First-principles data

At the r2SCAN+rVV10 level, a sheet of TaWS3Se (+2% uniaxial strain in its plane, at right angles to a shortest lattice vector, other dimensions held) shows a calculated bandgap of 0.00 eV. According to r2SCAN, SnSiO4 in P21, #4 (remark: doubtful: it includes the strain energy of another functional's geometry) has a ΔEf of -2.24 eV/atom. At the PBE+D3(BJ) level, SrMgF4 in P4/mmm (remark: doubtful: it includes the strain energy of another functional's geometry) shows a ΔEf of -3.59 eV/atom. At the r2SCAN level, GaAlSb2 in P-4m2, #115 shows a D_calc of 4.842 g/cc, a mean NN distance of 2.664 Å, an a-axis lattice constant of 4.356 Å, a c-axis length of 6.150 Å and a mean bond length between the Sb site and its 4 nearest neighbours of 2.666 Å. According to r2SCAN, ScPb2NbO6 in Amm2, #38 has a maximum first-shell bond length around oxygen of 2.385 Å. According to PBE, Li2TaNbO6 in R3, #146 (ε_biax = +3% in the (0001) plane) has an atomic volume of 12.1 A^3/atom. According to r2SCAN, Zn2GaIn3O8 in R-3m, #166 (ε_biax = -1.2% in the (0001) plane) has an a-axis lattice constant of 6.176 Å, a c-axis length of 15.26 Å, a D_calc of 6.649 g/cc, a mean NN distance of 2.032 Å, a shortest center-to-vertex distance in the Zn coordination polyhedron of 1.967 Å and a maximum first-shell bond length around zinc of 2.022 Å. According to PBEsol, NiAs-type MoN in P63/mmc (-0.8% biaxial strain in the (10-10) plane) has a D(E) averaged from about 0.2 eV below to about 0.2 eV above EF of 0.457 states/eV per atom, an average Fermi velocity of 7.138 10⁵ m/s, an elastic strain energy of 3.282 meV atom⁻¹ and an average in-plane normal stress (+ tensile, − compressive) of -6.557 GPa. According to LAK, Al3SbAs2 in Imm2, #44 (remark: doubtful) has a mh* (harmonic average over directions) of 0.267 m0. According to r2SCAN+D3(BJ), Janus SnSSe in P3m1 has a bulk modulus B of 34 GPa. At the PET-OMat-S (machine-learned potential) level, NbVO4 in Cmmm, #65 shows an atomic volume of 11.6 A^3/atom. According to MACE-MPA-0 (machine-learned potential), CuS in P42/mmc (+1.5% uniaxial strain along [110]) has an elastic strain energy of 0.256 meV atom⁻¹ and an axial stress under uniaxial loading (tensile positive) of 0.308 GPa. At the PBEsol level, MoIrSi in F-43m, #216 shows a ΔEf of -0.28 eV/atom. At the HSE06@PBE level, SnSi2O6 in C2/c, #15 (ε_biax = +1% in the (100) plane) shows a calculated bandgap of 5.10 eV. As measured, SrSnO3 (Pnma) at ambient pressure has a volume of 13.13 Å³/atom (diffraction). At the r2SCAN level, cubic SrSnO3 in Pm-3m, #221 (under an applied pressure of 10 GPa) shows an atomic volume of 12.7 A^3/atom. At the PBEsol level, Na2CoGaO4 in C2/m, #12 (+0.8% strain applied along the [010] axis) shows an atomic volume of 9.8 A^3/atom. According to PET-MAD-S 1.6+D3(BJ) (machine-learned potential), SrPbBr4 in P4/nmm, #129 has a ΔEf of -1.76 eV/atom. According to PBEsol, Ba2SrSn3O9 in P4/mmm (+3% biaxial strain in the (001) plane, other dimensions held) has a calculated bandgap of 0.27 eV. At the SevenNet-0 (machine-learned potential) level, AgNiSn2 in P-3m1, #164 (remark: without LO-TO splitting) shows a highest optical phonon frequency at Γ of 181 cm^-1. In experiments on S (orthorhombic S8, Fddd), the highest zone-centre phonon is 470 cm⁻¹ (powder, Raman). At the PET-OMAD-S+D3(BJ) (machine-learned potential) level, S in P3121, #152 (remark: doubtful: it relaxed to a cell whose proportions differ from the given one's by over 8%; without LO-TO splitting) shows a highest optical phonon frequency at Γ of 427 cm^-1. According to PBE, Ag5Hg in P3m1, #156 has an atomic volume of 18.8 A^3/atom. At the PBE level, SrPbCrNbO6 in F-43m, #216 (ε_biax = -2.25% in the (001) plane) shows an atomic volume of 12.3 A^3/atom. At the PBE+D3(BJ) level, CdCl2 in R-3m, #166 (ε_biax = +1.5% in the (0001) plane) (remark: without LO-TO splitting) shows a highest optical phonon frequency at Γ of 220 cm^-1. At the CHGNet 0.3.0 (machine-learned potential) level, Si2C3 in I-4m2, #119 (-1.2% strain applied along the [001] axis) shows an atomic volume of 9.5 A^3/atom. At the PBEsol level, Li2FeO3 in Cmc21, #36 (ε_biax = -1% in the (100) plane) (remark: doubtful: the gap is so narrow that the bands may be inverted) shows an effective mass of electrons of 4.43 m0. At the MACE-MPA-0 (machine-learned potential) level, CrFeP2 in P-3m1 shows an atomic volume of 11.9 A^3/atom. At the r2SCAN+rVV10 level, Ge2BiSbTe5 in Cm, #8 shows a calculated direct band gap of 0.284 eV. According to PBE+D3(BJ), WMo2ReS8 in P3m1, #156 (ε_biax = +1.5% in the (0001) plane) has a net magnetization of 0.04 μB per atom. At the PET-MAD-S 1.6 (machine-learned potential) level, HgZnSeTe in P3m1, #156 shows a bulk modulus B of 47 GPa. At the r2SCAN level, BaPbSn2O6 in P4/mmm, #123 shows an effective mass of electrons of 0.25 m0. According to r2SCAN, In3GaP4 in I-43m, #217 has a ΔEf of 0.13 eV/atom. At the HSE06@PBE level, a sheet of Si3C5 (remark: doubtful) shows an ionization potential (IP) of 5.43 eV.